First-principles data

Q: What does hybrid DFT (HSE06) give for the (010) surface of Y6As5Bi (C2/m) (18.6 Å film)?
A: The calculated VBM–CBM gap is 0.0 eV.

Q: What does TM give for the (010) surface plane of Ti<sub>3</sub>Zr<sub>2</sub>Si<sub>4</sub> (No. 14) (6.8 Å thin film)?
A: The calculated VBM–CBM gap is 0.0 eV.

Task: estimate the hybrid DFT (HSE06) result for a (110) film of Pt3Ag7 (about 9 Å thick ({111} on the underlying cubic axes), with Au for the outermost Ag).
Answer: calculated VBM–CBM gap 0.0 eV

Task: estimate the HISS result for a sheet of Mn2SnS6 (C2/m) (2 layers).
Answer: calculated VBM–CBM gap 0.9 eV

Measurements on Mn2B (phase not stated) find a band gap of 0 eV (a metal, no gap).
Task: estimate the hybrid DFT (HSE06) result for Mn<sub>2</sub>B (No. 70).
Answer: calculated VBM–CBM gap 0.0 eV

Q: What does MGGAC give for ZnSnGe<sub>2</sub>O<sub>6</sub> (No. 15)?
A: The calculated VBM–CBM gap is 2.6 eV.

Q: What does hybrid DFT (HSE06) give for AlGa<sub>2</sub>B<sub>2</sub>As<sub>5</sub> (No. 160)?
A: The calculated VBM–CBM gap is 0.9 eV.

Task: estimate the DFT (PBEsol) result for Hg<sub>2</sub>SeTe (No. 31).
Answer: calculated VBM–CBM gap 0.0 eV

Task: estimate the DFT (PBEsol) result for SnSr<sub>3</sub>Ge<sub>2</sub>F<sub>18</sub> (No. 155).
Answer: calculated VBM–CBM gap 5.8 eV

Task: estimate the HISS result for the (100) surface plane of GaNiPdMn (No. 119) (3.8 Å thin film).
Answer: calculated VBM–CBM gap 0.0 eV

Measurements on CoTi (Pm-3m) find a band gap of 0 eV (a metal, no gap).
Q: What does DFT (PBEsol) give for CoTi (No. 63)?
A: The calculated VBM–CBM gap is 0.0 eV.

Task: estimate the DFT (LDA) result for Hg<sub>4</sub>Se<sub>3</sub>S (No. 8).
Answer: calculated VBM–CBM gap 0.0 eV

Q: What does hybrid DFT (HSE06) give for a (10-10) film of Nb2CoAl3 (about 13 Å thick (on the ordered crystal's own axes))?
A: The calculated VBM–CBM gap is 0.0 eV.

Q: What does HSE12 give for the (001) surface of Ag2Cu3Al (P2/m) (13.1 Å film)?
A: The calculated VBM–CBM gap is 0.0 eV.

Task: estimate the HSE12s+SOC result for the (10-11) surface plane of Al<sub>4</sub>Pt<sub>2</sub>Ru (No. 166) (10.8 Å thin film).
Answer: calculated VBM–CBM gap 0.0 eV

Task: estimate the hybrid DFT (HSE06) result for the (100) surface of BaSr2O3 (Immm) (9.2 Å film).
Answer: calculated VBM–CBM gap 2.5 eV

Task: estimate the HSE03 result for a (001)-oriented film of Tm (ca. 8 Å thick, outermost thulium exchanged for lanthanum).
Answer: calculated VBM–CBM gap 0.0 eV

As measured, GaP (wurtzite, P63mc) has a band gap of 2.13 eV (nanostructure, 4 K).
Q: What does GLLB-SC give for the (11-20) surface of wurtzite GaP (P63mc) (5.7 Å film)?
A: The calculated VBM–CBM gap is 2.2 eV.

Task: estimate the hybrid DFT (HSE06) result for the (10-10) surface plane of NiMoAs (No. 189) (10.3 Å thin film).
Answer: calculated VBM–CBM gap 0.0 eV

Task: estimate the hybrid DFT (HSE06) result for Rb3K3Cd6AsP5 (P31m).
Answer: calculated VBM–CBM gap 0.9 eV

Measurements on bulk AlTi3 (P63/mmc) find a band gap of 0 eV (metallic, no gap).
Task: estimate the MGGAC result for the (10-10) surface plane of D019 AlTi<sub>3</sub> (14.8 Å thin film).
Answer: calculated VBM–CBM gap 0.0 eV

Measurements on Sr2CrO4 (I4/mmm) find a band gap of 0.3 eV (film, in-plane optical conductivity).
Q: What does PBEsol+DMFT give for alpha-Sr2CrO4 (I4/mmm)?
A: The calculated VBM–CBM gap is 0.0 eV.

Q: What does DSH give for ZnCd<sub>3</sub>Te<sub>2</sub>Se<sub>2</sub> (No. 5)?
A: The calculated VBM–CBM gap is 1.8 eV.

Task: estimate the HISS result for AlRuCrHf (No. 216).
Answer: calculated VBM–CBM gap 0.9 eV